Calculated properties

- cubic Li₈SO₃ [Pm3̄m, cubic]: PBEsol maximum zone-centre phonon frequency ω_max of the modelled cell 736.2 cm^-1
- Rh3Cu3S8 [R-3m], neutral Rh-on-Cu antisite (4-fold site), 28-atom cell: r2SCAN density of states N(E) averaged over approximately E_F ± 0.4 eV 0.555 states/eV per atom
- monoclinic MgCa₃O₁₂ [C2, monoclinic]: MACE-MPA-0+D3(BJ) (machine-learned potential) VRH shear modulus G 36.36 GPa, Young's modulus (Voigt–Reuss–Hill average) 96.67 GPa, maximum zone-centre phonon frequency ω_max of the modelled cell 877.6 cm^-1, enthalpy of mixing ΔH_mix from the Aea2 end members CaO₃ and MgO₃ 0.828 meV atom⁻¹, Poisson's ratio (Hill) 0.329, longitudinal acoustic velocity (polycrystalline average) 6.896 km s⁻¹
- BaMgS2 [Pnma], (001) surface, 6.9 Å film: r2SCAN EA 3.35 eV
- tetragonal SnCd₂SiAs₄ [I4̄, tetragonal], Sn-site Ga, 1 in every 4 substituted: r2SCAN lattice parameter a 5.990 Å, unit cell dimension c 11.47 Å, mean dopant–neighbour distance over the 4 closest atoms 2.467 Å, atomic volume change ΔΩ/Ω_0 -1.497 %
- triclinic RhY₃Si₃ [P1̄, triclinic], neutral missing Y atom (16-fold site), supercell of 28 atoms: BEEF-vdW density of states N(E) averaged over approximately E_F ± 0.4 eV 0.613 states/eV per atom
- monoclinic Al₆NbTi [C2/m, monoclinic], (0 1 0) face, 9.5 Å thick film: WC computed bandgap energy 0.00 eV
- tetragonal NbTi [P4/nmm, tetragonal], (0 0 1) face, 12.8 Å thick film: PET-OMat-S (machine-learned potential) surface energy σ 1.45 J/m^2
- cubic CuZr₄Se₄S₄ [F4̄3m, cubic], (0 0 1) face, 5.2 Å thick film: PBEsol surface energy σ 0.55 J/m^2
- monoclinic Ni₆Pd₂PtCa₃ [C2/m, monoclinic], Ni-site Ag, 1 in every 18 substituted: r2SCAN lattice parameter a 8.796 Å, lattice parameter b 5.033 Å, unit cell dimension c 9.041 Å, mean dopant–neighbour distance over the 7 closest atoms 2.659 Å, atomic volume change ΔΩ/Ω_0 1.576 %
- IrPtGe2 [P21/m], neutral Ge vacancy (6-fold site), 32-atom cell: r2SCAN density of states N(E) averaged over approximately E_F ± 0.4 eV 0.310 states/eV per atom
- Ir3Co [I4/mmm], (100) surface, 3.7 Å film: PBEsol+DMFT maximum dynamically screened moment of a d shell in the paramagnetic state 1.558 μB, maximum short-time (τ = 0) d-shell moment 1.891 μB, quasi-particle mass in units of the bare band mass 3.346
- monoclinic W₃NbS₈ [Pm, monoclinic], two-dimensional (2D) nanosheet, 1 monolayer: HSE06+D3(BJ) WF 6.02 eV
- tetragonal germanium disulfide [I4̄2d, tetragonal], Ge-site Ir, Ir doping level: 10%: PBEsol (remark: doubtful) computed largest spacing between adjacent energy levels near the Fermi level 0.384 eV; vs observed: undoped GeS2 (amorphous): optical gap 3.15 eV
- monoclinic Al₅In₃PAs₇ [Cm, monoclinic], neutral Al-on-As antisite defect (site 7 of 7), vs. pure elements, 48 atoms/cell: r2SCAN E_f 3.96 eV
- Ga3S4 [I41/amd]: PBEsol lattice parameter a 7.203 Å, unit cell dimension c 10.19 Å
- monoclinic Zn₄Pt₂La₃ [C2/m, monoclinic], Pt-site Cu, 1 in every 6 substituted: PBEsol ΔE_sub 1.78 eV
- Sr2SbBr [I41/amd], (101) surface, 11.6 Å film: r2SCAN EA 1.45 eV
- Mo2C [R-3m]: r2SCAN V/N 12.4 Å³/atom
- monoclinic Ag₂Pd₆Pt [C2/m, monoclinic]: PET-MAD-S 1.6 (machine-learned potential) VRH shear modulus G 46.45 GPa, Young's modulus (Voigt–Reuss–Hill average) 126.7 GPa, Poisson's ratio (Hill) 0.363, longitudinal acoustic velocity (polycrystalline average) 4.159 km s⁻¹, polycrystalline transverse sound velocity 1.926 km s⁻¹, Debye temperature from elastic constants 259.3 K
- monoclinic ScYNa₂Se₄ [P2/m, monoclinic], Se-site S (next to 3 Na, 2 Sc and 1 Y), S doping level: 12.5%: HSE06 computed largest spacing between adjacent energy levels near the Fermi level 2.436 eV, computed energy separation between the highest filled and lowest empty states 2.436 eV
- tetragonal Ti₂As [I4/mmm, tetragonal], (0 0 1) face, 21.1 Å thick film: LDA density of states N(E) averaged over approximately E_F ± 0.2 eV 0.939 states/eV per atom
- hexagonal Zr₄GeC₂S [P6̄m2, hexagonal], (112̄0) face, 6.7 Å thick film: WC computed bandgap energy 0.00 eV
- HfMoO4 [I41/amd], (110) surface, 3.5 Å film: r2SCAN surface energy σ 1.19 J/m^2
- Mg3HfCo8 [P3m1]: r2SCAN density of states N(E) averaged over approximately E_F ± 0.4 eV 0.822 states/eV per atom, spin polarization near the Fermi level -54.90 %, largest on-site spin moment 1.859 μB
- rhombohedral AgAu₂RhMg₄ [R3̄m, rhombohedral]: TPSS density of states N(E) averaged over approximately E_F ± 0.4 eV 0.328 states/eV per atom
- platinum disulfide, neutral missing S atom in a sheet, supercell of 36 atoms: PBEsol (remark: doubtful) ionisation energy 5.90 eV
- Mn2FeGeN [I4/mcm]: PBEsol+DMFT (remark: doubtful: the result may owe much to the strain of another method's geometry) maximum dynamically screened moment of a d shell in the paramagnetic state 1.045 μB, maximum short-time (τ = 0) d-shell moment 2.219 μB
- monoclinic Li₂K₃CsSb₂ [Pm, monoclinic]: HSE06 calculated density 2.786 g cm⁻³, avg. NN distance r_NN 3.163 Å, lattice parameter a 6.681 Å, lattice parameter b 6.350 Å, unit cell dimension c 7.315 Å, angle β between the conventional lattice vectors a and c 102.8 °
- Sr2CaMoO6 [P21/c]: HSE06 computed largest spacing between adjacent energy levels near the Fermi level 3.872 eV, computed energy separation between the highest filled and lowest empty states 3.872 eV; vs observed: optical gap 2.7 eV (at room temperature, from the onset of optical absorption)
- tetragonal Al₉Hf₂Sc [P4/mmm, tetragonal], neutral missing Al atom (site 4 of 4), supercell of 24 atoms: PBEsol density of states N(E) averaged over approximately E_F ± 0.4 eV 0.369 states/eV per atom
- monoclinic Al₅NiCoTi₄ [Pm, monoclinic]: EAM (force field) (remark: doubtful: it relaxed to a cell whose proportions differ from the given one's by over 8%) VRH shear modulus G 27.06 GPa, Young's modulus (Voigt–Reuss–Hill average) 70.99 GPa, maximum zone-centre phonon frequency ω_max of the modelled cell 292.8 cm^-1, Poisson's ratio (Hill) 0.312, longitudinal acoustic velocity (polycrystalline average) 4.948 km s⁻¹, polycrystalline transverse sound velocity 2.587 km s⁻¹